Calculated properties

iridarsenite (IrAs2) (P2_1/c)
functional: GGA-PBEsol
cell volume per atom: 17.4 Å³/atom
lab value: volume 17.34 Å³/atom (diffraction)

rock-salt KH
functional: vdW-DF-cx
cell volume per atom: 22.6 Å³/atom
lab value: volume 23.15 Å³/atom (diffraction)

monoclinic WO2
functional: rev-vdW-DF2
magnetization M: 0.00 μ_B/atom

NaFeO2 (Pna21)
functional: r²SCAN+D3
length of lattice vector a: 5.641 Å
lattice constant b: 7.053 Å
c-axis length: 5.342 Å
lab value: a = 5.672, b = 7.136, c = 5.377 Å (diffraction, on the paper's own axes)

zircon-type LuVO4 (I41/amd)
functional: LDA
calculated electronic band gap: 2.91 eV
lab value: band gap 3.8 eV (single crystal)

MnGeP2 chalcopyrite
functional: LAK
spin moment per Mn atom: 4.11 Bohr magnetons

sellaite (MgF2)
functional: PBE+D3
remark: of the electrons alone, at long wavelengths
refractive index n: 1.42
linear birefringence: 0.0137
lab value: refractive index 1.38 (at 500 nm), size of the birefringence 0.012 (single crystal, green light, optically positive)

half-Heusler MnPtSn (F-43m)
functional: rVV10
magnetization M: 1.20 μ_B/atom
lab value: saturation moment per atom 1.17 μB (ground state)

rock-salt CeS
functional: GGA-PBEsol
length of lattice vector a: 5.601 Å
lab value: a = 5.779 Å (NaCl type, 298 K)

CuAl2O4 spinel
functional: HSEsol
E_form: -2.50 eV per atom
lab value: formation enthalpy -1823 kJ/mol (298 K)

fluorite-type LuH2 (Fm-3m)
functional: r²SCAN+rVV10
cohesive energy E_coh: 3.87 eV per atom

Hg3AsS4Cl (P63mc)
functional: LDA
E_form: -0.30 eV per atom

omeiite (OsAs2) (Pnnm)
functional: LAK
calculated minimum vertical gap between the valence and conduction bands: 1.18 eV

GdAlO3 perovskite
functional: optB88-vdW
bulk modulus: 192 GPa
lab value: bulk modulus 203 GPa (perovskite, isotropic aggregate)

AgAuTe4 (P2/c)
functional: r²SCAN+D4
calculated electronic band gap: 0.00 eV
lab value: band gap 0 eV (metallic, no gap)

monoclinic TlAsSe2 (P2_1/c)
functional: BEEF-vdW
remark: it relaxed far from the starting structure
cell volume per atom: 32.2 Å³/atom
lab value: volume 27.29 Å³/atom (293 K, diffraction)